Simulation summary

ScRh2CuB [P4/mmm] / GGA-PBEsol / elastic constant C33: 343.4 GPa / elastic constant C44: 5.62 GPa / Poisson's ratio (Hill average): 0.392
Zn2SeTe [P-4m2] / HSE03 / calculated smallest direct gap: 1.765 eV [measured: ZnSe0.5Te0.5 (alloy, F-43m): band gap 2.12 eV]
TaIrAl [P6̄2m] / r²SCAN / formation energy: -0.72 eV/atom
Ba₂PbF₆ [Immm] / LDA (VWN) / calculated smallest direct gap: 5.103 eV
Zn₃TeS₂ [I2₁2₁2₁], biaxially strained by +3% in the (001) plane / MACE-MPA-0 (machine-learned potential) / energy relative to the unstrained cell: 9.272 meV/atom / mean in-plane stress, positive in tension: 2.312 GPa
Pb₃S₂Se [C2/c] / MN15-L / calculated band gap: 0.68 eV
Pd₃PtAg₄ [C222] / EAM (force field) / transverse speed of sound in a polycrystal: 1.855 km/s / elastic Debye temperature: 249.6 K
Ag₃As₁₁ [Cm] / GGA-PBEsol / calculated band gap: 0.25 eV
CsPbO₆I [P312], fixed CsGeO₆I cell / GGA-PBEsol (remark: without LO-TO splitting) / highest zone-center phonon: 696 cm-1
LaPdAs [F4̄3m] / AM05 / bulk modulus: 93 GPa
RbAuSe [Cmcm] / MS2 / volume: 32.9 Å³/atom [measured: volume 31.76 Å³/atom (diffraction)]
NbW3Al4 [Pm], on the lattice of Ti3NbAl4 / r²SCAN / density of states within about 0.2 eV of the Fermi level: 0.498 states/eV per atom
ordered InAs₀.₈Sb₀.₂ [R3m] / GGA-PBEsol / lowest optical phonon at the zone centre (negative if imaginary): 26.92 cm⁻¹
InAl₂P₂N [I4̄m2] / r²SCAN / volume: 17.8 Å³/atom
SrH2PbO2Br2 [Cm] / PBEsol+D3(BJ) / electron effective mass: 0.47 m_e
TiSi4C5 [I-4m2] / GGA-PBEsol (remark: doubtful) / hole mass (harmonic mean over directions): 0.619 m_e
CaNa₂S₂ [P3̄m1] / PET-OMat-S+D3(BJ) (machine-learned potential) / bulk modulus: 43 GPa
scheelite-type ZrGeO₄ / mBJ / calculated smallest direct gap: 5.428 eV
CoNiCu [P3m1] / PBEsol+SOC / density of states within about 0.2 eV of the Fermi level: 1.097 states/eV per atom / largest spin moment on one atom: 1.620 μB / largest orbital moment on one atom, in size: 0.071 μB
MnAlTe [F4̄3m], fixed MnRhTe cell / HSE / calculated band gap: 0.00 eV
Mg₂ZnO₃ [P3̄m1] / HSE06+BSE / refractive index at 589 nm with excitons: 1.900
InGaAl₃Sb₅ [R3m] / GGA-PBEsol / elastic constant C44: 24.28 GPa / Poisson's ratio (Hill average): 0.271 / Vickers hardness (empirical estimate): 4.145 GPa / longitudinal speed of sound in a polycrystal: 4.255 km/s / transverse speed of sound in a polycrystal: 2.385 km/s / elastic Debye temperature: 254.1 K
rock-salt SrS [Fm3̄m], -0.8% [111] uniaxial strain / r²SCAN / energy relative to the unstrained cell: 0.431 meV/atom / uniaxial stress, positive in tension: -0.556 GPa
Mg₂HgZn₃Se₆ [P3m1] / HSEsol / electron effective mass: 0.13 m_e
YTi₂Mn₃ [P4/mmm] / PET-OMat-S (machine-learned potential) / lowest optical phonon at the zone centre (negative if imaginary): 83.11 cm⁻¹
Sc2SbS [R3m] / PBEsol+SOC / density of states within about 0.2 eV of the Fermi level: 0.660 states/eV per atom / mean Fermi velocity: 2.840 10⁵ m/s
Nb5TiCN5 [P3m1] / GGA-PBEsol / formation energy: -1.20 eV/atom
PbZn₃Te₄ [P4̄3m] / PET-OMat-S (machine-learned potential) (remark: without LO-TO splitting) / highest zone-center phonon: 150 cm-1
MgRh2In [Fm-3m] / r2SCAN+SOC / volume: 15.6 Å³/atom
zinc-blende CdO, 6 GPa / r²SCAN / volume: 15.7 Å³/atom [measured: CdO (Fm-3m) at ambient pressure: volume 12.95 Å³/atom (diffraction)]
Sc₂PO [R3̄m] / LDA / volume: 13.8 Å³/atom
PtCo2Si2 [P4/mbm] / WC / density of states within about 0.2 eV of the Fermi level: 0.585 states/eV per atom